First-principles data

AMSET without the carriers' screening of phonons (r2SCAN's bands fitted to HSE06's, with spin-orbit coupling) run on CdMg₄Te₅ [No. 156] finished: AMSET-calculated electron mobility μe at 900 K = 35 cm²/(V s), S (AMSET, ne = 10¹⁹ cm⁻³, T = 900 K) = -210 μV/K, electron drift mobility along the second-best axis at T = 900 K from AMSET = 52 cm²/(V s), inverse electron lifetime due to polar phonons in the impurity-free crystal at 900 K = 165.9 per ps, Fröhlich scattering fraction for electrons in the impurity-free crystal at 900 K = 92 %, electron conductivity σn at 900 K (10¹⁹ electrons/cm³, AMSET) = 47 S/cm
DFT-r2SCAN run on CoFe₆Ge [No. 166] finished: compression modulus = 178 GPa
DFT-r2SCAN run on B₂LaRh₃ [No. 191] finished: shear modulus G = 97 GPa, elastic modulus (E) = 253 GPa
DFT-r2SCAN run on Ca6Rh2In [Immm] finished: shear modulus G = 21 GPa, elastic modulus (E) = 52 GPa
DFT-r2SCAN run on C₃Er₂Mo₂ [No. 12] finished: compression modulus = 172 GPa
r2SCANh, of the electrons alone, at long wavelengths run on chalcopyrite BeGeP₂ finished: Δn = 0.004, refractive index n = 3.015
r2SCAN+rVV10 run on paralaurionite (ClHOPb), (0 0 1) surface finished: ionisation energy = 6.13 eV
r2SCAN+D4 run on BiS₂ [No. 12] finished: lattice thermal conductivity along the most conductive direction at room temperature (BTE, r2SCAN) = 2.64 W/mK
r2SCAN+rVV10 run on Ga₃Se [No. 166] finished: ΔHf = -0.14 eV atom⁻¹
Boltzmann equation in r2SCAN+U run on Mg14ZnVO16 [P4/mmm] finished: average frequency-normalised phonon broadening at room temperature from r2SCAN+U Boltzmann transport calculations = 0.87 %
DFT-r2SCAN run on GeHfV [No. 139], (1 1 0) surface finished: work function φ = 4.07 eV
DFT-r2SCAN run on Ru₅YZr₄ [No. 123] finished: λ⟨ω²⟩ (r2SCAN, with any SOC correction) = 51 meV², logarithmic average phonon frequency ω_log in r2SCAN, including any spin-orbit correction = 18.7 meV
r2SCAN+D4 run on rhombohedral Bi₂Te₃ finished: net magnetic moment μ = 0.00 Bohr magnetons per atom
r2SCAN+rVV10 with independent particles and HSE06's gap, at long wavelengths run on AgCl₆K₂Rh [No. 164] finished: long-wavelength birefringence in the independent-particle approximation = 0.030, n(0) (IPA) = 1.84
r2SCAN+rVV10 run on AlNaTe₂ [No. 140] finished: theoretical Eg = 1.73 eV
DFT-r2SCAN run on GeNiSc [No. 62], (2 0 1) surface, non-spin-polarized finished: work function φ = 3.78 eV
r2SCAN+rVV10 run on Mo₂O₈ScTl [No. 164] finished: net magnetic moment μ = 0.00 Bohr magnetons per atom
DFT-r2SCAN run on CaO₄Ru [No. 2] finished: maximum local moment m_max = 0.78 μB, spontaneous magnetization = 0.00 T, E(lowest non-FM order) − E(FM) = -26 meV per magnetic atom
DFT-r2SCAN run on AsLiSr [No. 62] finished: net magnetic moment μ = 0.00 Bohr magnetons per atom
DFT-HSE06 run on Ga₂Se₆Zn₃ [No. 5] finished: mean atomic volume = 24.0 Å³/atom
r2SCAN with independent particles and HSE06's gap run on BLaN₂ [No. 2], gap: HSE06, wavelength: 589, thickness: 500 finished: variation of the optical absorption onset with polarisation = 0.18 eV, absorption coefficient at 589 nm = 0.00 per μm, maximum theoretical power conversion efficiency (PCE) of a solar absorber layer 500 nm thick = 1.2 %, electronic contribution to the relative permittivity at the independent-particle level = 5.77, Abbe number Vd = 17.3
DFT-r2SCAN run on CrNaSe₂ [No. 166] (remark: the magnetic order is undecided) finished: net magnetic moment μ = 0.75 Bohr magnetons per atom; vs measured: saturation moment per atom 0.75 μB (single crystal, in a saturating field, 2 K, SQUID magnetometry)
DFT-HSE06 run on Dy₂Ge₂O₇ [No. 12] finished: crystallographic density Dx = 6.24 g/cm3, formation energy with respect to competing phases = -40 meV/atom
DFT-HSE06 run on Ho3CrO6 [R-3] (remark: 4f levels left out) finished: theoretical direct gap Eg^dir = 5.07 eV